crystal; space group; theory; result; lab value
BaBe₂As₂; No. 139; r2SCAN meta-GGA; formation enthalpy -0.78 eV/atom; -
KIn₅S₈; No. 12; r2SCAN meta-GGA; mean atomic volume 24.0 Å3/atom; -
hexagonal Laves phase zirconium dialuminide; -; the RPA on formation and cohesion (on PBEsol's orbitals); RPA cohesive energy 4.70 eV/atom; -
Li₂MnO₂; No. 24; HSE06 hybrid DFT; formation enthalpy -1.87 eV/atom; -
Zr₆CoAu; No. 200; r2SCAN meta-GGA; net spin moment 0.00 μB/atom; -
Lu₂Ni₂Sn; No. 127; r2SCAN meta-GGA; mean atomic volume 18.5 Å3/atom; -
RaBiO₂I; No. 63; r2SCAN+rVV10; formation enthalpy -2.00 eV/atom; -
KSnAs; No. 160; HSEsol; "calculated smallest direct band-gap energy E_g,dir 0.99 eV; calculated density 4.19 g cm⁻³"; -
SrHgHf₂O₆; No. 155; r2SCAN+rVV10; formation enthalpy -3.07 eV/atom; -
BiI₃ (bismuth triiodide); No. 221; DFT (PBE); "calculated density 7.11 g cm⁻³; energy relative to competing phases 757 meV per atom; cohesive energy 1.35 eV/atom; density of states at the Fermi energy 1.42 per eV per atom"; BiI3 (R-3): density 5.778 g/cm³ (293 K), cohesive energy 1.62 eV per atom (heats of formation)
Rb₂LuIO₆; No. 225; r2SCAN meta-GGA; net spin moment 0.00 μB/atom; -
Cu₂CoO₃; No. 59; r2SCAN meta-GGA; mean atomic volume 10.1 Å3/atom; volume 9.98 Å³/atom (diffraction)